Calculated properties

* α-calcium: PBEsol bulk modulus B 18 GPa [experiment: bulk modulus = 18.3 GPa (fcc)]
* zinc-blende boron nitride, at 5 GPa: PET-OMAD-S (machine-learned potential) bulk modulus B 384 GPa [experiment: BN (zinc blende, F-43m) at ambient pressure: bulk modulus = 400 GPa (Brillouin scattering)]
* wurtzite gallium phosphide: PBEsol bulk modulus B 84 GPa [experiment: GaP (zincblende, F-43m): bulk modulus = 91 GPa]
* cadmium sulfate (I-4, No. 82): PBEsol bulk modulus B 12 GPa
* As2In3N (I-4m2, No. 119): PBEsol bulk modulus B 72 GPa
* Mo3W (Fm-3m): PET-OMAD-S (machine-learned potential) bulk modulus B 269 GPa
* intermetallic TiRhCoAl (P4mm, No. 99): MACE-MPA-0 (machine-learned potential) bulk modulus B 190 GPa
* antiperovskite Ca3NSb, +2.4% uniaxial strain along [001]: PBEsol bulk modulus B 58 GPa
* Br2ClCs3 (P-3m1, No. 164): LDA bulk modulus B 22 GPa
* β-cobalt aluminide: PBEsol bulk modulus B 194 GPa [experiment: bulk modulus = 162 GPa]
* niobium phosphide (I41md, No. 109): PBEsol bulk modulus B 203 GPa [experiment: bulk modulus = 207 GPa (synchrotron XRD in a diamond anvil cell)]
* CsCl-type CaHg (Pm-3m, No. 221): PBEsol bulk modulus B 43 GPa
* TaVC2 (tantalum vanadium carbide) (R3m, No. 160): PET-OMat-S (machine-learned potential) bulk modulus B 199 GPa
* CMoSiW (P3m1, No. 156): PET-MAD-S 1.6 (machine-learned potential) bulk modulus B 260 GPa
* ZrTaC2 (zirconium tantalum carbide) (P4/mmm, No. 123): PBEsol bulk modulus B 289 GPa
* alpha-titanium: PBEsol bulk modulus B 119 GPa [experiment: bulk modulus = 105.1 GPa (300 K)]
* C2HfSi (P-4m2, No. 115), +0.75% biaxial strain in the (001) plane: PBEsol bulk modulus B 170 GPa
* wurtzite beryllium sulfide: PET-OMAD-S (machine-learned potential) bulk modulus B 92 GPa [experiment: BeS (F-43m): bulk modulus = 105 GPa]
* hexagonal cadmium telluride, at 1.5 GPa: PBEsol bulk modulus B 48 GPa [experiment: CdTe (zincblende, F-43m) at ambient pressure: bulk modulus = 42.5 GPa (ultrasonic)]
* ordered Rb0.5K0.5F (P4/mmm, No. 123): PBEsol bulk modulus B 31 GPa
* Heusler AlHfPd2 (Fm-3m, No. 225), at 8 GPa: PBEsol bulk modulus B 210 GPa
* intermetallic TaIrNiAl (P4mm, No. 99): r²SCAN bulk modulus B 233 GPa
* ordered Mg0.5Zn0.5O (R-3m, No. 166), +1.5% biaxial strain in the (0001) plane: PBEsol bulk modulus B 158 GPa
* Cu2Ge (copper germanide) (P4/nmm, No. 129): PBEsol bulk modulus B 126 GPa